Formula; Space group; Theory; Volume per atom [Å³/atom]; measured
cubic lithium fluoride; Fm-3m, #225; r2SCAN meta-GGA; 7.9; volume 8.17 Å³/atom (diffraction)
PbSiC2; P-4m2; DFT (PBEsol); 13.7; -
monoclinic ScInSi2O7; C2, #5; r2SCAN meta-GGA; 11.8; -
tetragonal ordered Na2Se0.5S0.5; P4/mmm, #123; DFT (PBEsol); 24.2; -